Relaxed structures from a DFT study of Li on Pb's site in PbS (Fm-3m)

They can include metastable forms and reference structures, such as a clean host or a free molecule. Learned potentials proposed many of the starting structures, and made any amorphous part.

A periodic cell (LiPb26S27, charge -1), relaxed in r2SCAN+rVV10:
54
Lattice="8.9129 0 -8.9129 0 8.9129 -8.9129 8.9129 8.9129 0" pbc="T T T"
Pb 14.903 14.901 -17.814
Li 9.205 9.223 -17.533
S 8.919 8.929 -14.984
Pb 8.92 5.988 -14.891
Pb 6.007 8.922 -14.886
S 11.884 11.893 -14.853
Pb 11.89 8.921 -14.849
S 14.852 14.853 -14.85
Pb 5.956 5.948 -11.87
S 8.915 5.93 -11.887
Pb 11.881 5.958 -11.869
S 5.931 8.913 -11.894
Pb 8.912 8.915 -11.876
S 11.894 8.916 -11.904
Pb 5.956 11.886 -11.869
S 8.919 11.897 -11.885
Pb 11.889 11.886 -11.859
S 14.858 11.889 -11.881
S 11.889 14.853 -11.887
Pb 8.923 2.943 -11.836
Pb 2.94 8.922 -11.819
Pb 14.916 8.925 -11.823
Pb 8.925 14.901 -11.837
S 8.858 8.844 -8.966
S 8.921 2.84 -8.904
Pb 5.991 2.944 -8.903
Pb 11.868 2.962 -8.906
S 5.939 5.931 -8.911
Pb 8.917 5.939 -8.91
S 11.875 5.942 -8.911
Pb 2.935 5.989 -8.907
S 2.841 8.928 -8.906
Pb 5.948 8.916 -8.913
Pb 11.936 8.929 -8.884
S 14.841 8.918 -8.909
S 5.941 11.895 -8.907
Pb 8.929 11.926 -8.897
S 11.889 11.907 -8.912
S 8.912 14.817 -8.913
Pb 8.92 2.963 -5.958
Pb 2.971 2.971 -5.942
S 5.937 2.978 -5.938
S 2.971 5.939 -5.941
S 8.915 5.942 -5.949
Pb 5.957 5.958 -5.945
Pb 11.89 5.963 -5.937
S 5.922 8.916 -5.931
Pb 8.942 8.928 -5.891
S 11.883 8.917 -5.942
Pb 5.966 11.885 -5.937
S 8.913 11.908 -5.936
S 2.975 2.978 -2.976
S 5.944 5.945 -2.968
S 8.916 8.919 -2.985

A periodic cell (LiPb26S27, charge +1), relaxed in r2SCAN+rVV10:
54
Lattice="8.9129 0 -8.9129 0 8.9129 -8.9129 8.9129 8.9129 0" pbc="T T T"
S 8.389 8.911 -15.81
S 11.87 11.879 -14.857
Pb 11.866 8.914 -14.833
Pb 14.815 11.947 -14.818
S 14.826 14.846 -14.83
Pb 8.913 3.003 -11.874
Pb 11.865 5.93 -11.869
S 8.905 5.951 -11.886
S 11.876 8.913 -11.874
Pb 14.819 8.914 -11.883
S 8.906 11.88 -11.883
Pb 11.866 11.897 -11.867
S 14.858 11.874 -11.866
Pb 8.911 14.83 -11.873
S 11.881 14.862 -11.887
Pb 8.933 8.915 -11.838
Pb 14.846 14.804 -11.839
S 5.961 8.909 -11.716
S 9.086 8.906 -9.088
Pb 6.026 2.979 -8.882
S 8.936 3.02 -8.936
Pb 11.869 3.001 -8.918
S 5.948 5.887 -8.883
Pb 8.932 5.867 -8.942
S 11.877 5.947 -8.906
S 2.975 8.913 -8.901
Pb 5.83 8.91 -8.908
Pb 11.835 8.912 -8.939
S 5.948 11.943 -8.88
S 11.884 11.877 -8.905
Pb 8.937 11.954 -8.94
Pb 6.02 14.844 -8.885
S 8.931 14.791 -8.936
Pb 11.864 14.822 -8.921
S 15.816 8.909 -8.39
Pb 8.879 2.985 -6.027
S 11.706 8.916 -5.956
Pb 8.874 14.844 -6.037
Pb 2.922 3.021 -5.943
S 5.916 2.98 -5.916
Pb 5.899 5.879 -5.91
S 8.881 5.882 -5.947
Pb 11.833 5.895 -5.944
S 2.951 5.953 -5.945
S 8.883 11.933 -5.949
Pb 8.899 8.916 -5.84
S 5.725 8.913 -5.738
Pb 14.648 8.913 -5.74
S 2.97 2.964 -2.973
S 5.945 5.949 -2.959
S 8.903 8.917 -2.975
Pb 5.939 3.018 -2.926
Pb 11.836 8.913 -2.932
Li 0.366 0.044 -0.388

A periodic cell (LiPb26S27, charge -1), relaxed in r2SCAN+rVV10:
54
Lattice="8.9129 0 -8.9129 0 8.9129 -8.9129 8.9129 8.9129 0" pbc="T T T"
Pb 11.873 11.88 -17.805
Li 9.132 9.156 -17.712
S 8.886 8.922 -14.99
Pb 8.927 5.995 -14.889
Pb 6.007 8.931 -14.882
Pb 11.876 8.936 -14.864
Pb 8.933 11.875 -14.874
S 11.852 11.898 -14.881
S 14.819 14.855 -14.875
S 8.89 5.938 -11.914
Pb 5.97 5.965 -11.862
Pb 11.886 5.973 -11.862
S 5.912 8.918 -11.91
Pb 8.911 8.923 -11.897
S 11.871 8.92 -11.917
Pb 5.972 11.893 -11.857
S 8.889 11.895 -11.912
Pb 11.888 11.891 -11.856
S 14.824 11.891 -11.906
S 11.863 14.856 -11.909
Pb 8.935 2.963 -11.829
Pb 2.943 8.935 -11.826
Pb 14.913 8.929 -11.832
Pb 8.929 14.906 -11.823
S 8.846 8.869 -8.952
S 8.888 2.857 -8.942
Pb 6 2.958 -8.889
S 5.903 5.934 -8.937
Pb 8.926 5.93 -8.899
S 11.852 5.943 -8.94
Pb 2.938 5.999 -8.897
S 2.822 8.93 -8.935
Pb 5.938 8.927 -8.912
Pb 11.93 8.931 -8.882
S 14.846 8.915 -8.929
S 5.911 11.892 -8.94
Pb 8.933 11.931 -8.888
S 11.858 11.901 -8.945
Pb 6.004 14.895 -8.894
S 8.885 14.855 -8.939
S 5.905 2.978 -5.958
S 2.94 5.943 -5.971
S 8.882 5.945 -5.967
S 5.905 8.914 -5.959
S 11.853 8.918 -5.968
S 8.877 11.899 -5.964
Pb 2.976 2.977 -5.932
Pb 5.969 5.971 -5.934
Pb 11.892 5.972 -5.93
Pb 8.942 8.936 -5.891
Pb 5.972 11.887 -5.938
S 2.953 2.982 -3.001
S 5.911 5.945 -2.993
S 8.9 8.925 -2.939

A periodic cell (LiPb26S27, charge -1), relaxed in r2SCAN+rVV10:
54
Lattice="8.9129 0 -8.9129 0 8.9129 -8.9129 8.9129 8.9129 0" pbc="T T T"
S 8.911 8.912 -14.938
S 11.886 11.884 -14.855
S 14.852 14.849 -14.85
Pb 5.945 5.946 -11.88
S 8.918 5.935 -11.879
Pb 11.872 5.95 -11.88
S 5.941 8.913 -11.885
Pb 8.896 8.911 -11.92
S 11.895 8.912 -11.898
Pb 5.946 11.881 -11.879
S 8.917 11.892 -11.879
Pb 11.87 11.876 -11.881
S 14.857 11.885 -11.884
S 11.889 14.852 -11.887
Pb 17.82 11.848 -11.849
Li 8.918 0.109 -8.91
S 8.915 2.853 -8.913
Pb 11.838 2.937 -8.92
S 5.947 5.938 -8.909
Pb 8.904 5.912 -8.92
S 11.88 5.934 -8.914
S 2.884 8.914 -8.918
Pb 5.906 8.913 -8.927
S 8.91 8.886 -8.917
Pb 11.916 8.913 -8.902
S 14.93 8.915 -8.912
S 5.946 11.891 -8.909
Pb 8.907 11.928 -8.916
S 11.88 11.891 -8.915
Pb 14.89 11.851 -8.917
S 8.914 14.895 -8.913
Pb 11.835 14.893 -8.919
Pb 8.905 2.938 -5.987
Pb 11.867 5.947 -5.957
Pb 5.946 5.952 -5.954
Pb 2.936 8.912 -5.98
Pb 14.896 8.914 -5.99
Pb 5.947 11.873 -5.955
Pb 11.868 11.878 -5.954
Pb 8.906 14.889 -5.99
S 5.936 2.975 -5.938
S 2.973 5.938 -5.941
S 8.912 5.934 -5.947
S 5.927 8.911 -5.931
Pb 8.92 8.913 -5.914
S 11.882 8.913 -5.941
S 8.913 11.889 -5.945
S 2.975 2.973 -2.975
S 5.944 5.941 -2.971
Pb 8.907 5.978 -2.935
Pb 5.975 8.914 -2.942
S 8.916 8.914 -2.891
Pb 11.835 8.913 -2.929
Pb 5.978 5.978 -0.006

A periodic cell (LiPb63S64, charge -1), relaxed in r2SCAN+rVV10:
128
Lattice="-11.8838 0 11.8838 0 11.8838 11.8838 -11.8838 11.8838 0" pbc="T T T"
Pb -5.938 5.942 0.003
Pb -8.96 8.964 0.005
S -11.883 11.892 2.846
Pb -11.878 8.964 2.924
Pb -14.802 11.887 2.931
Pb -5.935 2.966 2.968
S -2.966 2.97 2.975
S -5.939 5.943 2.974
S -8.911 8.915 2.972
Pb -8.916 2.966 5.949
S -5.938 2.971 5.946
Pb -11.88 5.942 5.946
S -8.91 5.943 5.945
Pb -5.936 5.945 5.947
S -2.968 5.942 5.946
Pb -14.847 8.916 5.944
S -11.882 8.911 5.94
Pb -8.914 8.924 5.942
S -5.939 8.913 5.945
Pb -17.822 11.882 5.946
S -14.855 11.884 5.942
Pb -11.873 11.889 5.924
S -8.913 11.885 5.939
Pb -5.936 11.883 5.948
Pb -8.914 14.848 5.946
Pb -14.844 14.853 5.946
S -11.88 14.854 5.944
Pb -11.881 17.83 5.951
S -8.909 2.969 8.917
Pb -14.845 5.938 8.923
S -11.88 5.938 8.915
Pb -8.912 5.94 8.924
S -5.937 5.942 8.916
Pb -17.824 8.916 8.92
S -14.854 8.909 8.913
Pb -11.878 8.914 8.917
S -8.905 8.91 8.912
Pb -5.933 8.919 8.92
S -2.965 8.913 8.918
S -17.826 11.884 8.912
Pb -14.851 11.883 8.917
S -11.883 11.884 8.872
Pb -8.908 11.884 8.918
S -5.932 11.884 8.909
Pb -17.822 14.853 8.924
S -14.852 14.857 8.915
Pb -11.878 14.856 8.918
S -8.905 14.859 8.915
Pb -5.933 14.85 8.926
Pb -14.846 17.83 8.921
S -11.88 17.831 8.915
Pb -8.911 17.83 8.925
Pb -11.877 2.929 8.967
Pb -20.837 11.887 8.965
Pb -2.918 11.885 8.966
Pb -11.879 20.846 8.969
Pb -14.8 2.929 11.891
S -11.874 2.855 11.894
S -14.853 5.938 11.888
Pb -11.875 5.913 11.893
S -8.916 5.942 11.887
S -17.828 8.911 11.886
Pb -14.851 8.915 11.889
S -11.879 8.873 11.889
Pb -8.908 8.916 11.887
S -5.931 8.911 11.888
S -20.921 11.892 11.884
Pb -17.844 11.889 11.894
S -14.895 11.884 11.885
Pb -11.87 11.891 11.898
S -8.928 11.885 11.885
Pb -5.88 11.89 11.89
S -2.938 11.887 11.892
Pb -20.831 14.822 11.889
S -11.878 14.846 11.889
S -17.824 14.853 11.887
Pb -14.85 14.856 11.89
Pb -8.906 14.858 11.889
S -5.93 14.855 11.889
Pb -17.817 17.83 11.887
S -14.853 17.831 11.888
S -8.914 17.832 11.886
Pb -11.874 17.89 11.893
Pb -14.798 20.846 11.889
S -11.879 20.825 11.888
Li -23.589 12.064 12.062
Pb -20.831 11.887 14.821
S -11.883 11.885 14.84
Pb -23.762 14.822 14.821
Pb -8.917 17.832 14.85
Pb -14.844 5.94 14.855
S -11.881 5.942 14.852
Pb -8.914 5.943 14.853
Pb -17.825 8.924 14.854
S -14.855 8.909 14.862
Pb -11.881 8.916 14.86
S -8.907 8.914 14.86
Pb -5.936 8.921 14.856
S -17.828 11.885 14.854
Pb -14.849 11.884 14.859
Pb -8.905 11.886 14.863
S -5.937 11.885 14.852
Pb -17.822 14.848 14.853
S -20.793 14.857 14.858
S -14.852 14.859 14.862
Pb -11.879 14.858 14.861
S -8.907 14.858 14.861
S -17.822 17.827 14.858
Pb -14.842 17.83 14.856
S -11.881 17.831 14.854
S -14.851 20.8 14.857
Pb -14.847 8.919 17.834
S -11.88 8.911 17.837
Pb -8.911 8.921 17.832
S -14.859 11.884 17.835
S -8.915 11.885 17.83
Pb -14.841 14.85 17.834
S -17.821 14.855 17.83
S -11.879 14.854 17.838
S -20.794 17.827 17.83
Pb -17.82 17.828 17.832
S -14.851 17.826 17.831
S -17.822 20.797 17.829
Pb -11.877 11.889 17.888
S -11.875 11.887 20.83
S -14.848 14.853 20.803
S -17.821 17.826 20.8
S -20.795 20.8 20.801

A periodic cell (LiPb63S64, charge -1), relaxed in r2SCAN+rVV10:
128
Lattice="-11.8838 0 11.8838 0 11.8838 11.8838 -11.8838 11.8838 0" pbc="T T T"
Pb -11.866 8.972 2.95
S -11.858 11.895 2.878
Pb -5.918 2.971 2.99
S -2.952 2.976 2.996
S -5.925 5.947 2.996
Pb -8.9 5.953 2.988
S -8.896 8.919 2.991
Pb -14.78 11.89 2.951
Pb -11.865 14.82 2.958
Pb -11.867 11.893 5.932
Pb -8.897 2.973 5.969
S -5.923 2.978 5.965
S -8.891 5.947 5.963
Pb -5.921 5.947 5.967
S -2.951 5.946 5.965
Pb -11.859 5.951 5.968
Pb -14.828 8.924 5.962
S -11.865 8.921 5.963
Pb -8.9 8.923 5.961
S -5.924 8.917 5.963
Pb -17.8 11.892 5.969
S -14.836 11.889 5.964
S -8.9 11.889 5.957
Pb -14.83 14.854 5.964
S -11.864 14.857 5.967
Pb -8.896 14.856 5.964
S -8.891 2.977 8.936
Pb -14.826 5.939 8.946
S -11.863 5.945 8.935
Pb -8.898 5.944 8.94
S -5.923 5.945 8.935
Pb -17.809 8.922 8.943
S -14.837 8.915 8.934
Pb -11.863 8.917 8.935
S -8.891 8.914 8.932
Pb -5.914 8.926 8.944
S -2.953 8.916 8.935
S -17.808 11.889 8.936
Pb -14.834 11.889 8.935
S -11.86 11.887 8.907
Pb -8.884 11.889 8.943
S -5.917 11.888 8.934
Pb -17.806 14.855 8.941
S -14.837 14.862 8.934
Pb -11.861 14.865 8.942
S -8.89 14.863 8.933
Pb -5.914 14.851 8.944
Pb -14.826 17.838 8.946
S -11.864 17.832 8.931
Pb -8.898 17.836 8.943
Pb -11.862 2.932 8.985
Pb -20.819 11.889 8.99
Pb -2.898 11.888 8.988
Pb -14.785 2.933 11.909
S -11.855 2.868 11.914
Pb -17.802 5.95 11.91
S -14.837 5.944 11.908
Pb -11.861 5.919 11.91
S -8.895 5.945 11.906
S -17.808 8.921 11.906
Pb -14.836 8.915 11.909
S -11.864 8.894 11.906
Pb -8.884 8.923 11.907
S -5.921 8.917 11.907
Pb -20.819 8.972 11.905
S -20.901 11.896 11.912
Pb -17.831 11.893 11.905
S -14.871 11.888 11.912
Pb -11.851 11.896 11.917
S -8.909 11.889 11.899
Pb -5.863 11.891 11.916
S -2.914 11.893 11.909
Pb -20.809 14.822 11.907
S -11.862 14.841 11.909
S -17.803 14.857 11.907
Pb -14.827 14.867 11.91
Pb -8.889 14.859 11.908
S -5.919 14.859 11.907
Pb -17.797 17.836 11.91
S -14.842 17.833 11.908
S -8.892 17.837 11.906
Pb -11.863 17.887 11.909
S -11.859 20.836 11.911
Pb -14.785 20.851 11.908
Li -23.573 12.065 12.016
Pb -20.817 11.89 14.837
Pb -14.83 5.943 14.873
S -11.865 5.945 14.878
Pb -17.81 8.923 14.871
S -14.839 8.915 14.881
Pb -11.864 8.922 14.887
S -8.892 8.916 14.879
S -17.816 11.889 14.872
Pb -14.829 11.889 14.89
S -11.873 11.889 14.876
Pb -8.889 11.889 14.882
S -5.925 11.889 14.877
S -20.778 14.86 14.877
Pb -17.807 14.855 14.876
S -14.838 14.863 14.882
Pb -11.864 14.861 14.883
S -8.891 14.863 14.88
Pb -20.781 17.829 14.875
S -17.809 17.829 14.88
Pb -14.828 17.837 14.873
S -11.865 17.836 14.881
Pb -17.801 20.807 14.873
S -14.837 20.801 14.879
S -11.864 8.918 17.85
S -8.896 11.889 17.847
S -17.806 14.861 17.848
S -20.775 17.83 17.847
S -14.836 17.829 17.849
S -17.807 20.8 17.848
Pb -14.827 8.926 17.858
Pb -17.8 11.891 17.854
S -14.837 11.889 17.855
Pb -11.856 11.891 17.91
Pb -14.827 14.851 17.858
S -11.864 14.859 17.851
Pb -23.742 17.835 17.855
Pb -17.805 17.83 17.851
Pb -20.782 20.806 17.853
S -14.836 14.86 20.819
S -17.807 17.83 20.819
S -20.776 20.801 20.818
S -11.862 11.893 20.882
Pb -23.747 20.853 20.87

A periodic cell (LiPb63S64, charge -1), relaxed in r2SCAN+rVV10:
128
Lattice="-11.8838 0 11.8838 0 11.8838 11.8838 -11.8838 11.8838 0" pbc="T T T"
Pb -0.004 2.927 2.926
S -11.885 11.883 2.878
Pb -8.96 11.883 2.924
S -2.975 2.968 2.968
S -5.947 5.942 2.966
S -8.918 8.912 2.967
S -5.947 2.969 5.938
Pb -2.971 2.966 5.938
S -8.918 5.942 5.938
Pb -5.947 5.942 5.938
S -2.975 5.942 5.938
Pb -0.005 5.942 5.94
Pb -14.854 8.918 5.937
S -11.889 8.917 5.939
Pb -8.923 8.919 5.937
S -5.946 8.914 5.938
S -14.854 11.884 5.941
Pb -11.892 11.882 5.889
S -8.921 11.883 5.934
Pb -5.945 11.883 5.939
S -11.888 14.848 5.939
Pb -8.921 14.848 5.939
S -8.917 2.968 8.909
Pb -5.946 2.966 8.913
Pb -14.853 5.94 8.916
S -11.888 5.938 8.911
Pb -8.923 5.94 8.915
S -5.947 5.942 8.909
Pb -17.831 8.918 8.915
S -14.859 8.912 8.909
Pb -11.887 8.911 8.906
S -8.917 8.912 8.909
Pb -5.945 8.919 8.915
S -2.975 8.912 8.909
S -17.828 11.884 8.914
Pb -14.857 11.883 8.911
S -11.881 11.879 8.903
Pb -8.916 11.883 8.909
S -5.941 11.883 8.914
Pb -11.887 14.85 8.909
Pb -5.946 14.848 8.913
S -14.859 14.854 8.909
S -8.917 14.854 8.909
Pb -14.853 17.826 8.916
S -11.888 17.825 8.909
Pb -8.923 17.826 8.915
Pb -0.005 8.956 8.954
Pb -2.93 11.883 8.953
Li -11.879 0.108 11.884
S -11.888 2.868 11.881
Pb -8.959 2.926 11.881
S -14.858 5.939 11.88
Pb -11.888 5.895 11.881
S -8.919 5.939 11.88
Pb -5.945 5.943 11.88
S -17.829 8.917 11.88
Pb -14.863 8.911 11.88
S -11.888 8.897 11.88
Pb -8.914 8.911 11.879
S -5.945 8.917 11.88
Pb -2.93 8.956 11.88
S -20.891 11.883 11.884
Pb -17.88 11.882 11.877
S -14.866 11.879 11.887
Pb -11.887 11.879 11.881
S -8.909 11.88 11.875
Pb -5.894 11.881 11.885
S -2.886 11.884 11.879
S -17.829 14.849 11.88
S -11.887 14.84 11.882
Pb -8.917 14.85 11.88
S -5.944 14.848 11.881
Pb -2.935 14.811 11.88
Pb -14.859 14.85 11.881
S -14.859 17.824 11.88
S -8.917 17.825 11.88
Pb -5.948 17.827 11.88
Pb -11.889 17.869 11.88
Pb -8.964 20.841 11.881
S -11.888 20.851 11.881
Pb -14.854 5.939 14.845
Pb -8.924 5.94 14.845
Pb -17.832 8.92 14.845
Pb -5.945 8.918 14.845
S -17.833 11.884 14.847
Pb -8.918 11.883 14.85
S -5.946 11.884 14.848
Pb -2.928 11.884 14.804
Pb -17.83 14.848 14.847
Pb -5.946 14.85 14.847
Pb -14.853 17.827 14.845
Pb -8.924 17.826 14.845
Pb -11.888 20.84 14.805
S -11.889 5.938 14.85
S -14.86 8.912 14.851
Pb -11.889 8.911 14.855
S -8.918 8.912 14.851
Pb -14.859 11.883 14.852
S -11.893 11.88 14.86
Pb -11.889 14.85 14.852
S -20.8 14.854 14.852
S -14.859 14.854 14.851
S -8.918 14.853 14.851
S -17.831 17.825 14.85
S -11.888 17.825 14.852
S -14.858 20.798 14.85
Pb -14.853 8.92 17.824
S -11.888 8.916 17.823
Pb -8.923 8.917 17.823
S -14.854 11.884 17.827
S -8.92 11.883 17.822
Pb -5.945 11.883 17.823
Pb -14.855 14.848 17.822
S -11.887 14.848 17.824
Pb -8.921 14.85 17.822
S -17.83 14.853 17.822
S -20.802 17.825 17.821
Pb -17.83 17.826 17.822
S -14.859 17.825 17.822
Pb -11.889 17.826 17.82
S -17.83 20.798 17.822
Pb -11.883 11.88 17.874
Pb -8.965 11.883 20.842
Pb -11.889 14.809 20.834
S -14.86 14.854 20.792
S -17.83 17.825 20.793
S -20.802 20.797 20.794
S -11.889 11.883 20.883

A periodic cell (LiPb26S27, charge -1), relaxed in HSE06:
54
Lattice="8.9129 0 -8.9129 0 8.9129 -8.9129 8.9129 8.9129 0" pbc="T T T"
Pb 11.857 11.867 -17.81
Pb 14.906 14.896 -17.812
Li 9.204 9.219 -17.533
S 8.913 8.927 -14.979
Pb 6.016 8.925 -14.883
Pb 11.887 8.927 -14.851
Pb 8.929 11.867 -14.882
S 11.883 11.894 -14.855
S 14.854 14.856 -14.855
S 8.913 5.939 -11.883
Pb 5.96 5.953 -11.866
Pb 11.884 5.964 -11.864
S 5.933 8.915 -11.892
Pb 8.916 8.918 -11.859
S 11.887 8.916 -11.904
Pb 5.963 11.886 -11.863
S 8.915 11.89 -11.882
Pb 11.886 11.883 -11.856
S 14.859 11.885 -11.879
S 11.884 14.856 -11.884
Pb 8.929 2.945 -11.826
Pb 2.943 8.926 -11.81
Pb 14.916 8.923 -11.823
Pb 8.927 14.895 -11.834
S 8.858 8.85 -8.966
S 8.916 2.837 -8.909
Pb 6.001 2.946 -8.897
S 5.942 5.938 -8.912
S 11.874 5.943 -8.914
Pb 2.932 5.994 -8.9
Pb 8.922 5.957 -8.904
S 2.846 8.927 -8.912
Pb 5.966 8.918 -8.91
Pb 11.935 8.926 -8.881
S 14.813 8.916 -8.909
S 5.943 11.889 -8.911
Pb 8.93 11.934 -8.896
S 11.88 11.901 -8.915
S 8.908 14.794 -8.917
S 8.911 5.943 -5.951
Pb 0.013 5.993 -5.981
S 11.873 8.917 -5.952
Pb 2.972 2.971 -5.942
S 5.937 2.976 -5.939
S 2.968 5.94 -5.945
Pb 5.963 5.964 -5.942
Pb 11.887 5.967 -5.939
S 5.921 8.916 -5.939
Pb 8.945 8.925 -5.892
Pb 5.97 11.883 -5.94
S 8.91 11.903 -5.945
S 2.974 2.976 -2.976
S 5.947 5.946 -2.966
S 8.916 8.916 -3.012

A periodic cell (LiPb26S27, net moment 1 μB), relaxed in HSE06 with forces of up to 0.11 eV/Å left:
54
Lattice="8.9129 0 -8.9129 0 8.9129 -8.9129 8.9129 8.9129 0" pbc="T T T"
Pb 11.875 11.86 -17.799
Pb 14.923 14.916 -17.802
Li 9.183 9.225 -17.557
S 8.905 8.931 -14.98
Pb 8.942 6.017 -14.891
Pb 6.028 8.927 -14.879
Pb 8.94 11.86 -14.865
S 11.886 11.915 -14.851
S 14.863 14.842 -14.862
Pb 11.9 8.93 -14.839
Pb 11.905 14.894 -14.834
S 8.908 5.921 -11.89
Pb 5.967 5.968 -11.86
Pb 11.899 5.983 -11.858
S 5.933 8.924 -11.89
Pb 8.929 8.924 -11.877
S 11.888 8.923 -11.902
Pb 5.965 11.886 -11.862
S 8.91 11.906 -11.892
Pb 11.893 11.878 -11.86
S 14.851 11.903 -11.887
S 11.876 14.843 -11.874
Pb 8.931 2.935 -11.827
Pb 2.947 8.928 -11.799
Pb 14.925 8.925 -11.815
Pb 8.936 14.916 -11.817
S 8.861 8.861 -8.964
Pb 5.999 2.936 -8.895
S 8.911 2.889 -8.914
S 5.935 5.919 -8.918
S 11.882 5.923 -8.91
Pb 2.935 6.016 -8.883
Pb 8.933 5.953 -8.893
S 2.845 8.93 -8.92
Pb 5.95 8.925 -8.897
Pb 11.953 8.928 -8.866
S 14.844 8.919 -8.914
S 5.934 11.903 -8.915
Pb 8.933 11.928 -8.895
S 11.873 11.912 -8.91
S 8.911 14.777 -8.914
S 11.87 8.929 -5.955
S 8.915 11.915 -5.952
Pb 2.984 2.969 -5.929
S 5.949 2.993 -5.944
S 2.974 5.933 -5.938
S 8.916 5.923 -5.943
Pb 5.97 5.984 -5.926
S 5.921 8.924 -5.937
Pb 8.96 8.927 -5.873
Pb 5.967 11.878 -5.933
S 2.968 2.994 -2.963
S 5.94 5.937 -2.971
S 8.912 8.92 -2.98

A periodic cell (LiPb26S27, charge +1), relaxed in HSE06:
54
Lattice="8.9129 0 -8.9129 0 8.9129 -8.9129 8.9129 8.9129 0" pbc="T T T"
S 8.373 8.91 -15.803
S 11.864 11.883 -14.856
Pb 14.81 11.954 -14.815
S 14.828 14.851 -14.832
Pb 8.913 3.004 -11.874
S 8.908 5.942 -11.886
Pb 11.858 5.923 -11.865
S 11.881 8.913 -11.878
S 8.909 11.888 -11.884
Pb 11.858 11.904 -11.863
S 14.856 11.879 -11.86
Pb 8.91 14.829 -11.872
S 11.882 14.866 -11.884
Pb 5.939 5.893 -11.832
Pb 8.937 8.912 -11.8
Pb 5.943 11.93 -11.832
S 5.949 8.909 -11.725
S 9.08 8.905 -9.082
Pb 6.038 3.005 -8.874
S 8.936 3.047 -8.937
Pb 11.868 3.001 -8.918
S 5.941 5.893 -8.883
Pb 8.937 5.878 -8.947
S 11.882 5.94 -8.909
S 2.99 8.913 -8.913
Pb 5.809 8.911 -8.944
Pb 11.797 8.912 -8.944
S 5.939 11.937 -8.881
Pb 8.939 11.942 -8.944
S 11.886 11.886 -8.909
Pb 6.033 14.816 -8.878
S 8.932 14.759 -8.935
Pb 11.862 14.823 -8.92
S 15.807 8.908 -8.376
Pb 8.871 3.01 -6.038
Pb 8.866 14.819 -6.048
S 5.917 2.974 -5.918
S 2.945 5.948 -5.944
Pb 5.895 5.871 -5.906
S 8.881 5.887 -5.94
Pb 11.825 5.896 -5.948
Pb 2.996 8.914 -5.92
S 11.716 8.917 -5.943
S 8.883 11.927 -5.942
Pb 11.827 11.932 -5.947
S 5.741 8.913 -5.753
Pb 8.937 8.916 -5.819
Pb 14.657 8.913 -5.749
S 2.971 2.961 -2.971
S 5.943 5.943 -2.953
Pb 5.904 8.914 -3.01
S 8.916 8.918 -2.989
Pb 11.826 8.913 -2.924
Li 0.362 0.052 -0.379

A periodic cell (LiPb26S27, charge -1), relaxed in DD-RSH-CAM:
54
Lattice="8.9129 0 -8.9129 0 8.9129 -8.9129 8.9129 8.9129 0" pbc="T T T"
Pb 11.856 11.868 -17.81
Pb 14.907 14.896 -17.812
Li 9.202 9.216 -17.536
S 8.913 8.928 -14.986
Pb 6.016 8.926 -14.882
Pb 11.887 8.927 -14.851
Pb 8.929 11.868 -14.883
S 11.883 11.895 -14.855
S 14.854 14.855 -14.854
S 8.913 5.938 -11.884
Pb 5.96 5.953 -11.867
Pb 11.885 5.963 -11.864
S 5.932 8.915 -11.893
Pb 8.917 8.918 -11.862
S 11.888 8.916 -11.903
Pb 5.963 11.887 -11.863
S 8.914 11.892 -11.883
Pb 11.886 11.883 -11.857
S 14.859 11.885 -11.88
S 11.884 14.855 -11.884
Pb 8.929 2.946 -11.825
Pb 2.944 8.926 -11.811
Pb 14.917 8.923 -11.822
Pb 8.927 14.896 -11.833
S 8.86 8.851 -8.965
S 8.916 2.828 -8.909
Pb 6.002 2.946 -8.896
S 5.941 5.938 -8.912
S 11.875 5.942 -8.915
Pb 2.931 5.994 -8.9
Pb 8.923 5.952 -8.904
S 2.838 8.927 -8.912
Pb 5.963 8.919 -8.909
Pb 11.934 8.926 -8.882
S 14.819 8.917 -8.907
S 5.942 11.89 -8.911
Pb 8.931 11.933 -8.896
S 11.88 11.903 -8.915
S 8.908 14.798 -8.918
S 8.91 5.942 -5.95
Pb 0.014 5.994 -5.982
S 11.874 8.917 -5.951
Pb 2.972 2.971 -5.941
S 5.936 2.976 -5.938
S 2.968 5.939 -5.945
Pb 5.962 5.963 -5.941
Pb 11.887 5.966 -5.939
S 5.921 8.915 -5.938
Pb 8.945 8.926 -5.893
Pb 5.969 11.883 -5.939
S 8.909 11.905 -5.944
S 2.974 2.976 -2.976
S 5.947 5.946 -2.966
S 8.918 8.917 -3.006

A periodic cell (LiPb26S27, net moment 1 μB), relaxed in DD-RSH-CAM with forces of up to 0.11 eV/Å left:
54
Lattice="8.9129 0 -8.9129 0 8.9129 -8.9129 8.9129 8.9129 0" pbc="T T T"
Pb 11.874 11.86 -17.8
Pb 14.923 14.916 -17.802
Li 9.182 9.225 -17.559
S 8.906 8.932 -14.987
Pb 8.942 6.018 -14.89
Pb 6.028 8.927 -14.878
Pb 8.94 11.859 -14.865
S 11.887 11.918 -14.851
S 14.863 14.84 -14.862
Pb 11.9 8.93 -14.839
S 8.908 5.917 -11.891
Pb 5.966 5.968 -11.86
Pb 11.899 5.983 -11.858
S 5.932 8.924 -11.892
Pb 8.929 8.925 -11.879
S 11.89 8.923 -11.903
Pb 5.965 11.885 -11.862
S 8.91 11.91 -11.892
Pb 11.893 11.877 -11.86
S 14.851 11.905 -11.887
S 11.877 14.84 -11.874
Pb 8.931 2.935 -11.827
Pb 2.948 8.928 -11.799
Pb 14.926 8.925 -11.815
Pb 8.937 14.916 -11.818
S 8.861 8.861 -8.963
Pb 5.999 2.936 -8.895
S 8.911 2.885 -8.914
S 5.934 5.916 -8.918
Pb 8.933 5.95 -8.893
S 11.883 5.919 -8.91
Pb 2.936 6.017 -8.883
S 2.839 8.93 -8.918
Pb 5.947 8.926 -8.896
Pb 11.953 8.928 -8.867
S 14.85 8.919 -8.912
S 5.934 11.907 -8.915
Pb 8.933 11.926 -8.895
S 11.875 11.917 -8.91
S 8.911 14.78 -8.914
S 11.872 8.929 -5.953
S 8.915 11.919 -5.95
Pb 2.984 2.968 -5.93
S 5.949 2.995 -5.943
S 2.974 5.93 -5.938
S 8.916 5.919 -5.942
Pb 5.97 5.984 -5.926
Pb 11.905 5.982 -5.921
S 5.92 8.924 -5.935
Pb 8.959 8.927 -5.874
Pb 5.967 11.878 -5.933
S 2.968 2.996 -2.963
S 5.94 5.935 -2.971
S 8.913 8.921 -2.974
